{"formula": "La3InO", "sg": "Pm-3m", "case": "on the lattice of Pr3InO", "xc": "MACE-MPA-0 (machine-learned potential)", "bulk modulus [GPa]": 76}
{"formula": "In2SeS", "sg": "R3m", "xc": "PBE+D3(BJ)", "lowest optical phonon at the zone centre (negative if imaginary) [cm⁻¹]": 42.26}
{"formula": "NaAgCl2", "sg": "P4/mmm", "xc": "MACE-MPA-0+D3(BJ) (machine-learned potential)", "formation energy [eV/atom]": -1.31}
{"formula": "MgSb2TiS6", "sg": "R3, No. 146", "xc": "PET-OMat-S (machine-learned potential)", "shear modulus (Hill average) [GPa]": 15.58, "Young's modulus (Hill average) [GPa]": 41.23, "elastic constant C11 [GPa]": 68.63, "elastic constant C12 [GPa]": 36.96, "elastic constant C13 [GPa]": 20.74, "elastic constant C33 [GPa]": 59.69}
{"formula": "YTaO4", "sg": "P-4m2", "xc": "PBE", "volume [Å³/atom]": 11.6, "measured": "YTaO4 (P2/c): volume = 12.21 Å³/atom (diffraction)"}
{"formula": "Ca2BiTaO6 (calcium bismuth tantalum oxide)", "sg": "Pmm2, No. 25", "xc": "r²SCAN+rVV10", "formation energy [eV/atom]": -2.60}
{"formula": "intermetallic Mn2PtNi5", "sg": "Pmmm, No. 47", "case": "[100] axis strained uniaxially by +2%", "xc": "WC", "density of states within about 0.2 eV of the Fermi level [states/eV per atom]": 1.129, "spin polarisation near the Fermi level [%]": 16.20, "largest spin moment on one atom [μB]": 3.103}
{"formula": "tetragonal tungstia", "sg": "P4/nmm, No. 129", "case": "(100)-plane biaxial strain: -1.5%", "xc": "PW91", "remark": "doubtful: it includes the strain energy of another functional's geometry", "energy relative to the unstrained cell [meV/atom]": 17.59}
{"formula": "NaSr2SiCl", "sg": "P4mm", "xc": "WC", "density of states within about 0.2 eV of the Fermi level [states/eV per atom]": 0.282}
{"formula": "ReGe2 (rhenium germanide)", "sg": "C2/m, No. 12", "xc": "PET-MAD-S 1.6 (machine-learned potential)", "bulk modulus [GPa]": 136}
{"formula": "CrOCl (chromium(III) oxide chloride)", "case": "ultrathin sheet", "xc": "PBE", "largest spin moment on one atom [μB]": 3.078}
{"formula": "HfVMo2N4 (hafnium vanadium molybdenum nitride)", "sg": "Pmm2, No. 25", "xc": "revPBE", "density of states within about 0.2 eV of the Fermi level [states/eV per atom]": 0.324}
{"formula": "GaAlNAs", "sg": "Cm, No. 8", "case": "Cm-type order, 58% pairs of dissimilar atoms", "xc": "PET-OMat-S (machine-learned potential)", "volume [Å³/atom]": 16.5}
{"formula": "face-centered cubic nickel", "xc": "r2SCAN", "volume [Å³/atom]": 10.5, "measured": "volume = 10.94 Å³/atom (293 K, diffraction)"}
{"formula": "Y2SiGeO7", "sg": "Cm, No. 8", "case": "[010] axis strained uniaxially by -2%", "xc": "GLLB-SC", "remark": "doubtful", "hole mass (harmonic mean over directions) [m_e]": 3.155}
{"formula": "ZrTiSe4 (zirconium titanium selenide)", "sg": "I-4m2, No. 119", "case": "[100] axis strained uniaxially by +3%", "xc": "GFN1-xTB (tight binding)", "density of states within about 0.2 eV of the Fermi level [states/eV per atom]": 0.528, "energy relative to the unstrained cell [meV/atom]": 9.499, "uniaxial stress, positive in tension [GPa]": 4.125}